PBEsol gives LiKCsSb in #11 a shear sound speed (polycrystalline) of 1.474 km/s and an elastic Debye temperature θD of 146.0 K.

BEEF-vdW predicts that Y2Sc2BiSe3 in Cmmm has a volume of 24.5 Å³/atom.

r2SCAN gives Ru3Ti2Zr2N7 in #160 a formation energy per atom of -0.89 eV atom⁻¹.

r2SCAN gives Fe3RuTi4 in #139 (-1.5% isotropic strain within the (001) plane) a lattice strain Δd/d0 of the (001) planes of 0.790 %.

MEAM (force field) gives B2 TiNi (under 4 GPa) a volume of 13.1 Å³/atom. Measurements on TiNi (P21/m) at ambient pressure find a volume of 13.68 Å³/atom (diffraction).

HSE06 gives thortveitite-type Sc2Ge2O7 in C2/m (at 12 GPa) a calculated minimum direct band gap of 6.712 eV and a 50th-percentile optical transition energy of 11.74 eV.

PBEsol predicts that InGaP2 in P3m1 (+3% biaxial strain in the (0001) plane, other dimensions held) has a calculated minimum direct band gap of 0.243 eV. In experiments on unstrained Ga0.5In0.5P (alloy, F-43m), the band gap is 1.85 eV (direct).

rev-vdW-DF2 gives GeNH6F in R3m a calculated bandgap of 4.71 eV.

PBEsol predicts that CaSrNI in #186 has a Hill-averaged shear modulus GH of 30.93 GPa, a VRH Young's modulus of 77.19 GPa, a relative total energy (R-3m phase taken as zero) of -1.88 meV/atom, a Voigt-Reuss-Hill Poisson ratio ν_VRH of 0.248 and a polycrystalline longitudinal sound velocity of 4.462 km/s.

PET-MAD-S 1.6 (machine-learned potential) predicts that Zn3CdS3Se in #38 has a volume of 21.7 Å³/atom.

HISS predicts that carbon ditelluride (CTe2) in #205 (under 2 GPa) (remark: doubtful: it includes the strain energy of another functional's geometry) has a ΔH relative to P42/mnm of -16.69 meV/atom.

HSE06+D3(BJ) gives NdOAt in #129 a total magnetic moment per atom of 1.00 μ_B/atom.

r2SCAN+rVV10 predicts that Pt3Fe in #139 (+1.5% isotropic strain within the (001) plane) has a total magnetic moment per atom of 1.08 μ_B/atom. Experiment gives unstrained Pt3Fe (disordered, Fm-3m) a saturation moment per atom of 1 μB (disordered by plastic deformation, 24.9 at.% Fe).

PBEsol predicts that Co2Cu4Al5In3 in C2 has a mass density of 6.711 g cm⁻³, a mean distance to the closest neighbouring atom of 2.494 Å, a unit-cell parameter a of 5.961 Å, a b of 11.89 Å, a c of 5.943 Å and a lattice angle β of the conventional cell of 90.58 °.

EV93 predicts that TaBiBa2O6 in #148 has a calculated bandgap of 2.77 eV. When TaBiBa2O6 (R-3) is measured, the band gap is 3.2 eV (film, 40 nm, optical absorption).

r2SCAN predicts that SbAlPAs in #25 has a volume of 25.6 Å³/atom.